Simulation summary

compound & space group & case & functional & remark & result & lab value \\
\hline
wurtzite magnesium telluride & P6_3mc, #186 & - & MACE-MPA-0+D3(BJ) (machine-learned potential) & - & lowest optical phonon at the zone centre (negative if imaginary) 31.50 cm⁻¹ & - \\
monoclinic GaAl2N3 & Cm, #8 & - & DFT-PBE & - & calculated smallest direct gap 3.197 eV & GaAl2N3 (alloy, P63mc): band gap 4.87 eV (film, optical transmittance and reflectance) \\
tetragonal Al2PAs & P-4m2, #115 & - & MACE-MPA-0+D3(BJ) (machine-learned potential) & - & formation energy -0.50 eV per atom & - \\
trigonal Ga3P2As & P3m1, #156 & +1.6% (0001) biaxial strain, out-of-plane dimension fixed & HSE06@PBE & - & calculated band gap 1.82 eV & - \\
monoclinic LuNbO4 (lutetium niobate) & P2/c, #13 & +0.75% (001) biaxial strain & DFT-r2SCAN & - & lattice constant a 5.097 Å; lattice constant b 5.403 Å; lattice constant c 5.230 Å; density 7.689 g/cm³; mean distance to the nearest neighbour 1.964 Å; shortest distance from O to its first shell of neighbours 1.862 Å & - \\
InGaSSe & - & 2D sheet, +0.5% in-plane biaxial strain & PET-OMAD-S+D3(BJ) (machine-learned potential) & - & energy relative to the unstrained cell 0.401 meV/atom; mean in-plane stress, positive in tension 0.416 N/m & - \\
trigonal SnSiGe2 & P3m1, #156 & uniaxial strain ε = -1.5% along [1-100] & DFT-PBE & - & calculated band gap 0.00 eV & - \\
monoclinic WMoO6 & P2_1/m, #11 & at 12 GPa & DFT-PBE & - & volume 13.3 Å³ per atom & - \\
RbScTi2O6 & I-42m & - & DFT-PBEsol & - & hole mass (harmonic mean over directions) 1.067 m_e & - \\
orthorhombic Ag2IBr & Imma, #74 & - & PET-OMAD-S (machine-learned potential) & - & volume 24.9 Å³ per atom & - \\
trigonal CuAlTe2 (copper aluminum ditelluride) & P3m1, #156 & -3% (0001) biaxial strain & DFT-PBEsol & - & energy relative to the unstrained cell 17.70 meV/atom; mean in-plane stress, positive in tension -3.555 GPa & - \\
monoclinic HfSiO4 (hafnium silicate) & C2, #5 & at 3 GPa & DFT (LDA) & - & volume 13.6 Å³ per atom & HfSiO4 (I41/amd) at ambient pressure: volume 10.73 Å³/atom (diffraction) \\
Ni2CuSn & Ama2 & -0.5% biaxial strain in the (001) plane & DFT-PBEsol & - & density of states within about 0.2 eV of the Fermi level 0.575 states/eV per atom; energy relative to the unstrained cell 0.453 meV/atom; mean in-plane stress, positive in tension -1.276 GPa & - \\
orthorhombic MgAgP & Pnma, #62 & +3% (001) biaxial strain, out-of-plane dimension fixed & CHGNet 0.3.0+D3(BJ) (machine-learned potential) & - & lowest optical phonon at the zone centre (negative if imaginary) 11.98 cm⁻¹ & - \\
rhombohedral CdZnGe2O6 & R3, #146 & fixed CdZnHf2O6 cell & DFT-PBEsol & doubtful: the cells may differ in a second way, such as a distortion that only some of them made, so their differences needn't come from the stated change & static dielectric constant 23.4 & - \\
cubic MnZn3 & Pm-3m, #221 & - & DFT-PBEsol & not the ground state & elastic constant C12 77.53 GPa; elastic constant C44 80.81 GPa; largest spin moment on one atom 2.630 μB; Poisson's ratio (Hill average) 0.257; longitudinal speed of sound in a polycrystal 4.782 km/s; transverse speed of sound in a polycrystal 2.736 km/s & MnZn3 (α): ordered moment 2.5 μB (for Mn, neutron diffraction) \\